First-principles data

- TiN, +2% uniaxial strain along [001], other dimensions held: MEAM (force field) lowest optical phonon at the zone centre (negative if imaginary) 481.3 cm⁻¹
- LiBi2NbO6 (space group Pm): PBEsol formation energy -1.88 eV/atom
- ordered Zr0.75Ti0.25O2 (space group No. 121): PBEsol hole mass (harmonic mean over directions) 1.624 m_e
- PtGe (space group F-43m): PET-MAD-S 1.6 (machine-learned potential) volume 21.6 Å³/atom [experimental value: PtGe (Pnma): volume = 16.08 Å³/atom (diffraction)]
- NiHfGe2Si2 (space group No. 5): PBE density of states within about 0.2 eV of the Fermi level 0.546 states/eV per atom
- Mg5Hg3S4Se4 (space group R3m), +1.5% biaxial strain in the (0001) plane: PET-OMAD-S (machine-learned potential) energy relative to the unstrained cell 2.992 meV/atom, mean in-plane stress, positive in tension 1.234 GPa
- WS3 (space group No. 140), at 3 GPa: rev-vdW-DF2 density of states within about 0.4 eV of the Fermi level 0.267 states/eV per atom, enthalpy relative to the P4/nmm structure -324.3 meV/atom
- SnC (space group No. 186), started as P63mc (form 2): PET-MAD-S 1.6 (machine-learned potential) energy relative to the R3m structure -0.09 meV/atom
- CaNb2O6 (space group Pbcn), +1.5% biaxial strain in the (001) plane, other dimensions held: LDA energy relative to the unstrained cell 3.133 meV/atom, mean in-plane stress, positive in tension 3.141 GPa
- Nb5N6 (space group No. 193), -1% biaxial strain in the (11-20) plane: r2SCAN calculated band gap 0.00 eV
- CoPtNi (space group Imm2): LDA density of states within about 0.2 eV of the Fermi level 1.004 states/eV per atom, mean Fermi velocity 3.105 10⁵ m/s, spin polarisation near the Fermi level -54.97 %, largest spin moment on one atom 1.769 μB
- TaZr2HfO8 (space group No. 38): r2SCAN formation energy -3.42 eV/atom
- VGaO4 (space group No. 65), at 15 GPa: MACE-MPA-0 (machine-learned potential) volume 9.6 Å³/atom
- ZnO (space group R-3m), on the lattice of NiO: PBE Poisson's ratio (Hill average) 0.347, longitudinal speed of sound in a polycrystal 7.163 km/s, transverse speed of sound in a polycrystal 3.465 km/s, elastic Debye temperature 553.2 K [experimental value: unstrained ZnO (P63mc): Poisson's ratio = 0.35, longitudinal speed of sound = 6.33 km/s, transverse speed of sound = 2.945 km/s (300 K), Debye temperature = 415 K]
- ordered In0.25Al0.75P (space group No. 160), +1.5% biaxial strain in the (10-10) plane, other dimensions held: GFN1-xTB (tight binding) energy relative to the unstrained cell 5.076 meV/atom, mean in-plane stress, positive in tension 2.309 GPa
- ordered Mg0.5Zn0.5O (space group No. 166), +2% uniaxial strain along [1-100], other dimensions held: rigid-ion Morse (force field) lowest optical phonon at the zone centre (negative if imaginary) 176.2 cm⁻¹
- ordered Sc0.5Al0.5N (space group No. 123), -2% uniaxial strain along [100]: PBEsol (remark: doubtful) lowest optical phonon at the zone centre (negative if imaginary) 163.3 cm⁻¹
- Sn2In3Ag3 (space group No. 25): PET-OMAD-S (machine-learned potential) formation energy 0.06 eV/atom
- BaSrTi2O6 (space group Amm2), +2.4% biaxial strain in the (001) plane, other dimensions held: HSE06 calculated band gap 3.60 eV [experimental value: Ba0.5Sr0.5TiO3 (alloy, Pm-3m): optical gap = 3.2 eV (film, spin-coated at 8000 rpm on Si(100), annealed 850 C, reflectance Tauc plot)]
- ordered VS1.5Se0.5 (space group No. 187), P-6m2 order with 15% unlike pairs: PBE+D3(BJ) density of states within about 0.4 eV of the Fermi level 0.529 states/eV per atom, spin polarisation near the Fermi level -16.38 %, largest spin moment on one atom 0.738 μB, energy relative to the P3m1 order 6.898 meV/atom
- Mo2K3O7Br (space group No. 194): PBEsol lattice constant a 5.978 Å, lattice constant c 15.59 Å, density 3.449 g/cm³, mean distance to the nearest neighbour 2.126 Å
- AlMn2ReO6 (space group No. 146): r2SCAN magnetic moment 0.80 μB/atom
- CoBr2, 2D sheet: LDA (remark: without LO-TO splitting) highest zone-center phonon 219 cm-1
- Ga3AlAs3Sb (space group Pm): mBJ electron effective mass 0.09 m_e
- In4GaAlSb6 (space group Cm), +2% uniaxial strain along [100]: PBEsol lattice constant a 20.06 Å, lattice constant b 4.494 Å, lattice constant c 9.010 Å, density 5.410 g/cm³, mean distance to the nearest neighbour 2.734 Å, shortest distance from Al to its first shell of neighbours 2.687 Å
- Al2NiPt (space group No. 31): PBE density of states within about 0.2 eV of the Fermi level 0.351 states/eV per atom
- HgInO (space group No. 67): PBE+D3 formation energy -0.17 eV/atom
- ordered TiS1.75Se0.25 (space group No. 160): PET-OMAD-S (machine-learned potential) (remark: without LO-TO splitting) highest zone-center phonon 365 cm-1
- AgHF2 (space group No. 166): PBE (remark: doubtful) static dielectric constant 12.1
- MgCdZn4O6 (space group P2/m), -1.6% biaxial strain in the (001) plane: PBEsol electron effective mass 0.19 m_e
- Cs2TeI6 (space group No. 225): LDA calculated smallest direct gap 1.358 eV
- MgBaTe2O7 (space group No. 40), +3% uniaxial strain along [100]: LAK (remark: doubtful) hole mass (harmonic mean over directions) 2.168 m_e